1. ordered Mg₀.₁₂₅Cd₀.₁₂₅Zn₀.₇₅S (P-42m, no. 111), neutral Zn vacancy (site 1 of 3), 32-atom host supercell: HSE06 calculated largest Eg near the Fermi energy 2.313 eV, calculated energy gap between occupied and unoccupied states 0.196 eV, net spin magnetic moment per cell 1.99 Bohr magnetons, maximum site-projected spin moment 0.295 Bohr magnetons
2. ordered Mg₀.₄Cd₀.₂Zn₀.₄O (C2, no. 5): revPBE0 calculated largest Eg near the Fermi energy 3.695 eV, calculated energy gap between occupied and unoccupied states 3.695 eV
3. ScSb₃S₆ (P2₁/m, no. 11): HLE17 calculated largest Eg near the Fermi energy 1.278 eV, calculated energy gap between occupied and unoccupied states 1.278 eV
4. RaPdO₂ (Cmcm, no. 63), N at the O position, sublattice concentration 1/16: DD-r2SCANH calculated largest Eg near the Fermi energy 2.282 eV, calculated energy gap between occupied and unoccupied states 2.282 eV, net spin magnetic moment per cell 1 Bohr magnetons, maximum site-projected spin moment 0.661 Bohr magnetons
5. HgO (P3221), Co substituting for Hg, 8.33% Co: rVV10 (remark: doubtful: the moment doesn't fit the electron count, so bands are partly filled on this k-mesh) calculated largest Eg near the Fermi energy 0.316 eV, calculated energy gap between occupied and unoccupied states 0.000 eV [experiment: undoped HgO (Pnma): band gap 2.19 eV (photoconductivity)]
6. ordered In₀.₆₂₅Ga₀.₃₇₅Te₀.₅Se₀.₅ (P3m1, no. 156): HSE06+D3(BJ) calculated largest Eg near the Fermi energy 0.650 eV, calculated energy gap between occupied and unoccupied states 0.650 eV
7. Li₂MgBr₄ (Cmmm, no. 65): DD-RSH-CAM calculated largest Eg near the Fermi energy 7.303 eV, calculated energy gap between occupied and unoccupied states 7.303 eV
8. Sr₃CaRu₂O₉ (P2₁/c, no. 14), Zr at the Sr position (site 3 of 3), sublattice concentration 1/12: HSE06 (remark: not the ground state) calculated largest Eg near the Fermi energy 0.418 eV, calculated energy gap between occupied and unoccupied states 0.000 eV, net spin magnetic moment per cell 22 Bohr magnetons, maximum site-projected spin moment 2.072 Bohr magnetons
9. Ga₂Al₂B₃As₇ (I-4m2, no. 119), S at the As position (site 1 of 4), 7.14% S-doped: HSE06 calculated largest Eg near the Fermi energy 0.330 eV, calculated energy gap between occupied and unoccupied states 0.219 eV, net spin magnetic moment per cell 1 Bohr magnetons, maximum site-projected spin moment 0.345 Bohr magnetons
10. Pb₂CdSn₃S₆ (P-1, no. 2), Zn at the Cd position, sublattice concentration 1/4: PBEsol calculated largest Eg near the Fermi energy 0.311 eV, calculated energy gap between occupied and unoccupied states 0.311 eV
11. chalcopyrite CuAlSe₂ (I-42d, no. 122): LDA calculated largest Eg near the Fermi energy 0.858 eV, calculated energy gap between occupied and unoccupied states 0.858 eV [experiment: band gap 2.67 eV (chalcopyrite)]
12. CaCdPH (P63mc), neutral H vacancy, 32-atom cell: r2SCAN+D3(BJ)-ATM calculated largest Eg near the Fermi energy 0.338 eV, calculated energy gap between occupied and unoccupied states 0.112 eV
13. ordered Mg₀.₅Cd₀.₅O (Pmmn, no. 59), neutral O vacancy (next to 2 Cd and 4 Mg), 32-atom host supercell: r2SCANh calculated largest Eg near the Fermi energy 2.183 eV, calculated energy gap between occupied and unoccupied states 2.183 eV
14. Ag2CdSiS2Se2 (C2), Te substituting for Se, 1 in 8: evGW@r2SCAN calculated largest Eg near the Fermi energy 1.496 eV, calculated energy gap between occupied and unoccupied states 1.496 eV
15. MgSc₂GeO₆ (R3, no. 146), Sb at the Ge position, 25% Sb-doped: HSE06 calculated largest Eg near the Fermi energy 3.433 eV, calculated energy gap between occupied and unoccupied states 1.290 eV, net spin magnetic moment per cell 1 Bohr magnetons, maximum site-projected spin moment 0.207 Bohr magnetons
16. ordered In₀.₂Ga₀.₄Al₀.₄N (Imm2, no. 44): HSE06 calculated largest Eg near the Fermi energy 3.025 eV, calculated energy gap between occupied and unoccupied states 3.025 eV
17. In8SeS7 (Pm): r2SCAN0 calculated largest Eg near the Fermi energy 3.196 eV, calculated energy gap between occupied and unoccupied states 3.196 eV
18. chalcopyrite ZnSiP₂ (I-42d, no. 122): evGW@r2SCAN calculated largest Eg near the Fermi energy 2.140 eV, calculated energy gap between occupied and unoccupied states 2.140 eV [experiment: band gap 2.07 eV (experimental pseudodirect gap quoted from Landolt-Börnstein)]
19. Ga₆AlAs₄Sb₃ (P1, no. 1): HSE06 calculated largest Eg near the Fermi energy 1.040 eV, calculated energy gap between occupied and unoccupied states 1.040 eV
20. 15R-ZnS, C at the S position (site 4 of 5), 5% C-doped: r²SCAN calculated largest Eg near the Fermi energy 2.467 eV, calculated energy gap between occupied and unoccupied states 0.000 eV [experiment: undoped ZnS (zincblende, F-43m): band gap 3.66 eV (300 K)]
21. Ga7Te10 (R32), Hg substituting for Ga (site 1 of 3), 1 in 14: WC calculated largest Eg near the Fermi energy 0.958 eV, calculated energy gap between occupied and unoccupied states 0.000 eV
22. Mg₂MnGaN₄ (Pmn2₁, no. 31), neutral Ga-on-Mn antisite, 32-atom host supercell: B3LYP (remark: doubtful) calculated largest Eg near the Fermi energy 1.210 eV
23. B₆P₃AsSb₂ (Cm, no. 8), neutral P-on-B antisite (next to 4 P), 36-atom host supercell: HSE06 calculated largest Eg near the Fermi energy 0.601 eV, calculated energy gap between occupied and unoccupied states 0.000 eV
24. ordered Mg₁.₅Zn₀.₅SnO₄ (Imm2, no. 44): DD-r2SCANH+SOC calculated largest Eg near the Fermi energy 5.764 eV, calculated energy gap between occupied and unoccupied states 5.764 eV